Calculations on NiNb in P21/m, No. 11 with HSE06 yield an aggregate shear-wave velocity VS of 2.724 km/s and an elastic-constant Debye temperature TD of 378.4 K. Calculations on Hf4CuGaC2 in P-6m2 with SevenNet-0 (machine-learned potential) yield a formation energy per atom of -0.7 eV atom⁻¹. With r2SCAN, we obtain for Hf2Pb in I4/mcm, No. 140 an a-axis length of 6.923 Å, a c of 5.760 Å, a theoretical density of 13.57 g/cm3, an avg. NN distance rNN of 2.889 Å and an average distance between Pb and its 10 nearest neighbours of 2.985 Å. Calculations on YSc2AlN4 in R-3m (+1.6% biaxial strain in the (10-10) plane) with HSE06 yield an ε⊥ (normal to the (10-10) plane) of -0.967 %. With rVV10, we obtain for Ge2IBr3 in P-3m1, No. 164 (remark: doubtful) a directionally averaged hole effective mass (harmonic mean) of 0.974 m0. Calculations on NiAs-type RhBi with HSE06 yield an average volume per atom of 21 A^3/atom. Experimentally, it has a volume of 20.55 Å³/atom (diffraction). With RPA@r²SCAN, we obtain for InSnSb in F-43m, No. 216 a formation energy per atom of 0.3 eV atom⁻¹. With SG4, we obtain for alpha-iron disilicide (biaxial ε∥ = -2.4%, (001) plane) a density of states N(E) averaged over approximately EF ± 0.2 eV of 0.363 states/eV per atom, an average electron speed at the Fermi level of 2.846 10⁵ m/s, a strain energy per atom of 19.22 meV atom⁻¹ and an average in-plane normal stress (+ tensile, − compressive) of -10.95 GPa. With PBEsol, we obtain for dicalcium cuprate in Immm, No. 71 (biaxial ε∥ = -2%, (100) plane) a calculated electronic band gap of 0.0 eV. Experiment gives unstrained Ca2CuO3 (Immm) a band gap of 1.7 eV (electron spectroscopy). With r2SCAN, we obtain for vacancy-ordered double perovskite cesium hexabromozirconate an a-axis length of 10.99 Å, a theoretical density of 4.183 g/cm3 and an avg. NN distance rNN of 2.916 Å. When it is measured, a = 10.91 Å (K2PtCl6 type). With PET-OMat-S (machine-learned potential), we obtain for In4GaPAs4 in R3m, No. 160 a formation energy per atom of -0.2 eV atom⁻¹. Calculations on W3Ti in Fm-3m (on the lattice of W3Mo) with HSE06 yield a calculated electronic band gap of 0.0 eV.